First-principles data

MnV<sub>5</sub>N<sub>3</sub>H (Cm) was studied in r2SCAN, where its crystal density equals 6.18 g cm⁻³, its atomization energy per atom equals 5.19 eV atom⁻¹ and its density of states at the Fermi level equals 0.561 per eV per atom.
Within the learned potential PET-MAD, at its own relaxed structure and not DFT's, AgAl (Pmmn) is found to have an equilibrium volume predicted by a machine-learned interatomic potential of 16.46 Å³/atom, an E<sub>f</sub> (MLIP energies, MLIP-relaxed geometries) of -0.028 eV atom⁻¹ and a ML-potential decomposition energy (negative if stable, all structures relaxed with the same potential) of 18 meV/atom. Experiment gives AgAl (R-3m) a volume of 17.18 Å³/atom (diffraction).
Fe<sub>3</sub>NiGe<sub>4</sub> (R3) was studied in r2SCAN, where its total magnetic moment per atom equals 0.25 μB per atom.
Within r2SCAN, pyrite-type rhenium dinitride is found to have an atomic volume of 9.9 Å³/atom.